Ba4Ta2O9 (space group P63/m), +2.4% uniaxial strain along [1-100]; rev-vdW-DF2; computed band-gap energy 4.02 eV
Fe3Co3Pd2 (space group P4mm, tetragonal); DFT (PBEsol); density 9.704 g/cm^3; mean nearest-neighbour (NN) spacing 2.449 Å; lattice parameter a 2.774 Å; c-axis lattice parameter 12.39 Å; mean first-shell distance at the Pd site 2.731 Å
Mn2InTaO6 (space group R3, rhombohedral); PBEsol+DMFT; largest screened d-shell local moment in the paramagnetic phase 4.835 μB; largest instantaneous d-electron local moment 4.852 μB
orpiment (As2S3) (space group P2_1/c, monoclinic); r2SCAN+D3(BJ); V/N 23.5 A^3/atom [expt.: volume 23.14 Å³/atom (diffraction)]
CO2 (space group Pbcn, orthorhombic), at 3 GPa; r2SCAN+D3(BJ); computed band-gap energy 7.46 eV
VRh (space group P4/mmm), +2% uniaxial strain along [100], other dimensions held; HISS; computed band-gap energy 0.00 eV
Hf4Fe4Co2Rh2AlIn3 (space group Fmm2); HSE12s (remark: doubtful); computed band-gap energy 0.95 eV
CaPdO3 (space group P63/mmc), at 8 GPa; PET-MAD-S 1.6 (machine-learned potential); V/N 11.7 A^3/atom
K2Li2SrP2 (space group R-3m); DFT (PBEsol); ΔH_f -0.61 eV/atom
Rh2CoPtAl4 (space group R-3m, rhombohedral), under biaxial strain of -1% in the (0001) plane; r2SCAN meta-GGA (remark: doubtful); E(ε) − E(0) 3.406 meV atom⁻¹; mean in-plane stress σ_∥ (positive = tensile) -4.172 GPa
NbMn2Fe (space group P4/mmm, tetragonal); r2SCAN meta-GGA (remark: doubtful: it relaxed to a cell whose proportions differ from the given one's by over 8%); Poisson's ratio (Voigt–Reuss–Hill average) 0.331; longitudinal sound velocity v_l (polycrystalline) 4.765 km s⁻¹; transverse elastic wave velocity in the polycrystal 2.397 km s⁻¹; Debye temperature Θ_D from the average sound velocity 329.5 K
C6H8Cl2N2Ni (space group P2/c, monoclinic); MS0; computed lowest direct band-gap energy E_dir 1.476 eV